First-principles data

Q: What does PET-OMat-S (machine-learned potential) give for NaTlO (space group P6<sub>3</sub>mc) ((0001) biaxial strain, ε<sub>∥</sub> = +1%, ε<sub>⊥</sub> = 0)?
A: The strain-induced change in total energy is 1.030 meV/atom and the ⟨σ<sub>∥</sub>⟩ (tension positive) is 0.758 GPa.

Q: What does MACE-MPA-0+D3(BJ) (machine-learned potential) give for Sc<sub>2</sub>TaNbO<sub>8</sub> (space group I-4) (-3% (001) biaxial strain)?
A: The strain-induced change in total energy is 29.75 meV/atom and the ⟨σ<sub>∥</sub>⟩ (tension positive) is -15.06 GPa.

Q: What does PET-OMat-S (machine-learned potential) give for La<sub>2</sub>PN (space group P4/mmm)?
A: The bulk modulus B is 94 GPa.

Task: estimate the r²SCAN result for MgSnS<sub>2</sub> (space group P4/nmm).
Answer: conduction-band effective mass 0.62 mₑ

Task: estimate the rVV10 result for WMo<sub>3</sub>S<sub>8</sub> (space group P-6m2).
Answer: unit-cell parameter a 3.215 Å, c lattice constant 24.88 Å, ρ<sub>calc</sub> 5.431 g/cm³, average nearest-neighbour interatomic distance 2.437 Å, shortest center-to-vertex distance in the S coordination polyhedron 2.435 Å and longest S bond length in the first coordination shell 2.441 Å

Q: What does PBEsol give for Mn2TlP3 (space group P-6m2) (at 9 GPa)?
A: The volume per atom is 14 Å³/atom.

Q: What does PBE give for rhombohedral Sb (space group R-3m) (remark: without LO-TO splitting)?
A: The highest Γ-point phonon frequency is 146 1/cm.
Experimentally, it has a highest zone-centre phonon of 155.8 cm⁻¹ (single crystal, 7 K, femtosecond pump-probe reflectivity).

Task: estimate the PBEsol result for Li2HCl (space group R-3m) (+3% uniaxial strain along [1-100]).
Answer: unit-cell parameter a 3.393 Å, c lattice constant 15.90 Å, ρ<sub>calc</sub> 1.617 g/cm³, average nearest-neighbour interatomic distance 2.262 Å, shortest center-to-vertex distance in the H coordination polyhedron 2.203 Å and longest H bond length in the first coordination shell 2.372 Å